Measurements on BaSrTi2O6 (alloy, Pm-3m) find a band gap of 3.46 eV (film, optical absorption edge).
Task: estimate the GLLB-SC result for BaSrTi2O6 [P4/mmm, #123] (+3% [001] uniaxial strain).
Answer: calculated electronic band gap 3.74 eV